ZrRuSi (P-62m): theory against experiment

### Volume
| source | value | notes |
|---|---|---|
| experiment | 15.78 Å³/atom | diffraction |
| r2SCAN | 15.87 Å³/atom | calculated |
| HSE06 | 15.67 Å³/atom | calculated |
| PET-OMAD-S (machine-learned potential) | 15.56 Å³/atom | calculated |
| revTPSS | 15.69 Å³/atom | calculated |
| PET-MAD-S 1.6 (machine-learned potential) | 15.85 Å³/atom | calculated |
| MS-B86bl | 15.86 Å³/atom | calculated |
| SG4 | 15.58 Å³/atom | calculated |
| SCAN | 15.67 Å³/atom | calculated |
| PET-OMat-S (machine-learned potential) | 16.04 Å³/atom | calculated |
| r2SCAN+rVV10 | 15.77 Å³/atom | calculated |
| TM | 15.72 Å³/atom | calculated |
| MACE-MPA-0 (machine-learned potential) | 16.16 Å³/atom | calculated |
| PBE | 16.03 Å³/atom | calculated |
| PBEsol | 15.58 Å³/atom | calculated |

### Lattice constant a
| source | value | notes |
|---|---|---|
| experiment | 6.684 Å | diffraction |
| experiment | 6.684 Å | Fe2P type, 298 K |
| PBEsol | 6.643 Å | calculated |
| PBE | 6.702 Å | calculated |
| r2SCAN | 6.68 Å | calculated |

### Lattice constant c
| source | value | notes |
|---|---|---|
| experiment | 3.672 Å | - |
| experiment | 3.672 Å | diffraction |
| PBE | 3.709 Å | calculated |
| PBEsol | 3.665 Å | calculated |
| r2SCAN | 3.697 Å | calculated |

### Band gap
| source | value | notes |
|---|---|---|
| experiment | 0 eV | Fe2P type, a metal, no gap |
| r2SCAN+SOC | 0.00 eV | calculated |
| r2SCAN+rVV10 | 0.00 eV | calculated |
| SG4 | 0.00 eV | calculated |
| PBE | 0.00 eV | calculated |
| vdW-DF-C09 | 0.00 eV | calculated |
| TM | 0.00 eV | calculated |
| AM05 | 0.00 eV | calculated |
| r2SCAN | 0.00 eV | calculated |
| SCAN | 0.00 eV | calculated |
| WC | 0.00 eV | calculated |
| HISS+SOC | 0.00 eV | calculated |
| LDA | 0.00 eV | calculated |
| PBEsol | 0.00 eV | calculated |
| HSE06 | 0.00 eV | calculated |